Calculations on sodium digermanate (C2/m) (in the unit cell of Na2Ti2O5) with HSE06 yield a calculated smallest direct gap of 2.499 eV.

With TM, we obtain for Ca2 La1 O6 Ta1 (C2/m) a calculated smallest direct gap of 3.642 eV.

With TPSSh, we obtain for Al1 In1 N4 Sc2 (P4mm) ((001)-plane biaxial strain: +2.25%, cell clamped out of plane) a calculated smallest direct gap of 1.194 eV.

With HSE06, we obtain for B2Al3As5 (I-4m2) a calculated smallest direct gap of 1.248 eV.

Calculations on Au2Al2Se3Te (C2) with r2SCAN+D3(BJ) yield a calculated smallest direct gap of 1.546 eV.

With HSEsol, we obtain for BaCaBiF (P4/nmm) a calculated smallest direct gap of 1.668 eV.

With HSE06, we obtain for Cl4 In1 Se1 Ta1 (C2) a calculated smallest direct gap of 2.566 eV.

Experiment gives PbSe0.5Te0.5 (alloy, Fm-3m) a band gap of 0.3 eV (300 K, optical gap). Calculations on ordered PbSe0.5Te0.5 (P-3m1) with r2SCAN+rVV10+SOC yield a calculated smallest direct gap of 0.204 eV.

Experiment gives BP (F-43m) a smallest direct gap of 4.25 eV (film, photo- and electroreflectance). Calculations on wurtzite boron phosphide ((0001)-plane biaxial strain: -3%, cell clamped out of plane) with M06-HF yield a calculated smallest direct gap of 7.591 eV.

With SCAN0, we obtain for Mg4ZnS3Se2 (R3m) (-1% biaxial strain in the (0001) plane) a calculated smallest direct gap of 4.295 eV.

With DD-RSH-CAM, we obtain for Hf1 Ir1 Sb1 (F-43m) (in the unit cell of TiIrSb) a calculated smallest direct gap of 2.405 eV.

Calculations on Hf1 S1 Se1 (P3m1) (-1% equibiaxial strain in (0001)) with r2SCAN+D3(BJ) yield a calculated smallest direct gap of 1.280 eV.

Calculations on YAgO2 (C2/m) with B1WC yield a calculated smallest direct gap of 4.388 eV.

With r2SCAN, we obtain for MgHgTe2 (P-4m2) a calculated smallest direct gap of 0.998 eV.

Calculations on Bi2 O6 Pb1 Sn1 (R3) with HSEsol yield a calculated smallest direct gap of 3.368 eV.

In experiments on unstrained LuVO4 (I41/amd), the band gap is 3.8 eV (single crystal). Calculations on scheelite-type lutetium orthovanadate (-0.5% equibiaxial strain in (110)) with HSE06 yield a calculated smallest direct gap of 4.146 eV.

Calculations on Ag1 Be1 Na1 Se4 Si1 (I-4) with HSE06 yield a calculated smallest direct gap of 2.677 eV.

Experiment gives SnO2 (P42/mnm) a band gap of 3.6 eV (n-type). Calculations on cassiterite (tin dioxide) ([110] axis strained uniaxially by +1.6%) with HISS yield a calculated smallest direct gap of 4.281 eV, an energy relative to the unstrained cell of 3.660 meV/atom and a uniaxial stress, positive in tension of 6.154 GPa.

In the lab, BaSnO3 (cubic perovskite, Pm-3m) shows a smallest direct gap of 3.5 eV (approximate). With HSE06, we obtain for BaSnO3 (R-3) a calculated smallest direct gap of 4.907 eV.

With DD-RSH-CAM, we obtain for sodium metaborate (Cmc21) a calculated smallest direct gap of 9.410 eV.

With LDA+SOC, we obtain for GeSi3C4 (P-4m2) (+1.5% uniaxial strain along [001]) a calculated smallest direct gap of 1.500 eV.

With PBEsol, we obtain for scandium oxysulfide (C2/c) a calculated smallest direct gap of 2.395 eV.

Calculations on S4 Se2 Zr3 (C2/m) with B3LYP yield a calculated smallest direct gap of 1.704 eV.

Calculations on BiInO3 (Pna21) (+2.4% biaxial strain in the (001) plane, other dimensions held) with DD-r2SCANH yield a calculated smallest direct gap of 4.727 eV.